First-principles data

## thiospinel Co3S4
PBE results
N(E) within ~0.4 eV of EF: 0.662 states/eV per atom

## CuVP2S6 (C2)
LDA results
N(E) within ~0.2 eV of EF: 0.471 states/eV per atom
spin polarisation of the electronic states near the Fermi level: 99.10 %
maximum local spin moment: 2.172 μB

## cubic intermetallic TiCoMoAl (F-43m), on the lattice of TiWMoAl
revTPSS results
magnetization M: 0.8 μB per atom

## LaCo5 (Cccm), -2.4% uniaxial strain along [010]
LDA results
remark: doubtful
N(E) within ~0.4 eV of EF: 1.531 states/eV per atom
spin polarisation of the electronic states near the Fermi level: -46.73 %

## hexagonal tin rhenium sulfide SnReS4 (P-6m2)
PBE+D3(BJ) results
cell volume per atom: 20 Å^3/atom

## tetragonal LaOBiS2, +1.5% uniaxial strain along [110]
PET-MAD-S 1.6+D3(BJ) (machine-learned potential) results
E_strained − E_unstrained: 2.140 meV atom⁻¹
stress along the uniaxial loading direction (positive for tension): 2.026 GPa

## cubic intermetallic MnAu (Pm-3m), on the lattice of MnZn
PBE results
magnetization M: 1.8 μB per atom

## trigonal Ti2Si3C5 (P3m1)
PBE0 results
calculated electronic band gap: 2.6 eV

## NdGa3 (Pm-3m), -0.8% biaxial strain in the (001) plane
PET-OMat-S (machine-learned potential) results
E_strained − E_unstrained: 0.580 meV atom⁻¹
average of the two in-plane principal stresses (tension taken as positive): -0.480 GPa

## rhombohedral yttrium aluminum oxide YAlO3 (R32), -3% uniaxial strain along [0001]
MACE-MPA-0+D3(BJ) (machine-learned potential) results
cell volume per atom: 11 Å^3/atom
lab value: unstrained YAlO3 (P63/mmc): volume = 12.34 Å³/atom (diffraction)

## WMoO4, sheet
r2SCAN+rVV10 results
VBM depth below vacuum: 6.8 eV

## orthorhombic HfTaSiGe (Pmm2), at 16 GPa
PBE results
cell volume per atom: 16 Å^3/atom

## trigonal NbSi5C6 (P3m1)
PBE results
N(E) within ~0.4 eV of EF: 0.196 states/eV per atom

## NiBi2 (C2/m)
PBE results
a-axis length: 13.07 Å
unit-cell parameter b: 4.104 Å
cell length c: 5.558 Å
ρ: 10.81 g/cc
average nearest-neighbor distance ⟨dNN⟩: 2.715 Å
angle between the a and c axes of the conventional cell: 100.7 deg

## monoclinic ordered Hf0.5Ti0.5Si (P2_1/m)
PBEsol results
N(E) within ~0.2 eV of EF: 0.273 states/eV per atom

## rhombohedral iron chloride FeCl2 (R-3m)
rev-vdW-DF2 results
heat of formation: -0.8 eV per atom
lab value: formation enthalpy = -341.79 kJ/mol (298.15 K)

## vacancy-ordered double perovskite Cs2PtCl6, +0.75% biaxial strain in the (001) plane
PBEsol results
lowest ω_opt(Γ) (< 0 if imaginary): 47.55 cm-1
mean high-frequency relative permittivity: 3.217
static refractive index n(0) averaged over directions: 1.794
lab value: Cs2PtCl6 (Fm-3m): refractive index = 1.757 (on a powder)

## tetragonal ordered GaP0.2Sb0.8 (P4/mmm)
r²SCAN results
ρ: 6.618 g/cc
average nearest-neighbor distance ⟨dNN⟩: 2.941 Å
a-axis length: 3.628 Å
cell length c: 16.52 Å
⟨dNN⟩ (P site, 10-fold coordination): 2.898 Å

## anti-Ruddlesden-Popper Sr4Sb2O (I4/mmm)
LAK results
average electron effective mass: 0.26 m0

## monoclinic sodium bismuth oxide NaBiO2 (C2/c)
PET-OMAD-S (machine-learned potential) results
remark: without LO-TO splitting
highest-frequency Γ mode without LO–TO splitting: 445 cm-1

## orthorhombic barium strontium zirconium oxide BaSrZr2O6 (Pmm2)
MACE-MPA-0 (machine-learned potential) results
cell volume per atom: 15 Å^3/atom

## orthorhombic ordered Sn0.2Si0.8C (Imm2), +1% biaxial strain in the (001) plane, other dimensions held
PBEsol results
remark: doubtful
average electron effective mass: 0.29 m0

## monoclinic ordered Sc0.5Al0.5N (Cm), -1.5% uniaxial strain along [001]
PBE results
hole effective mass mh* harmonically averaged over directions: 1.117 m0
E_strained − E_unstrained: 0.537 meV atom⁻¹
stress along the uniaxial loading direction (positive for tension): -0.793 GPa

## orthorhombic ordered PdGe0.5Si0.5 (Pmma)
PET-OMat-S (machine-learned potential) results
Voigt–Reuss–Hill shear modulus: 39.88 GPa
Hill-averaged Young's modulus: 108.9 GPa

## Be2SnSiN4 (Ama2)
LDA results
ρ: 4.866 g/cc
average nearest-neighbor distance ⟨dNN⟩: 1.769 Å
a-axis length: 5.941 Å
unit-cell parameter b: 5.982 Å
cell length c: 8.483 Å

## Si, two-dimensional crystal
PBEsol results
average in-plane Young's modulus Y2D: 70.32 N/m

## tetragonal Cd3S2Se (I4/mmm)
PBE results
heat of formation: -0.5 eV per atom

## tetragonal B2PN (P-4m2), -0.8% biaxial strain in the (001) plane
PBEsol results
remark: doubtful: the gap is so narrow that the bands may be inverted
average electron effective mass: 0.22 m0

## orthorhombic niobium tungsten selenide NbW3Se8 (Pmm2), -2% biaxial strain in the (010) plane
PBE+D3(BJ) results
remark: doubtful
N(E) within ~0.4 eV of EF: 0.285 states/eV per atom

## tetragonal ordered Mg0.75Zn0.25O (P4/mmm), at 5 GPa
rigid-ion Morse (force field) results
remark: without LO-TO splitting
highest-frequency Γ mode without LO–TO splitting: 687 cm-1

## monoclinic ZnC2S4 (P2_1/c), -1.5% uniaxial strain along [001]
r2SCAN+D3(BJ) results
E_strained − E_unstrained: 0.398 meV atom⁻¹
stress along the uniaxial loading direction (positive for tension): -0.439 GPa

## trigonal titanium molybdenum chromium nitride Ti2Mo5CrN8 (P3m1), +3% biaxial strain in the (0001) plane, other dimensions held
PBE results
average nearest-neighbor distance ⟨dNN⟩: 2.170 Å
shortest N–X distance (X in the first shell): 2.119 Å
distance from nitrogen to the furthest atom in its first coordination sphere: 2.284 Å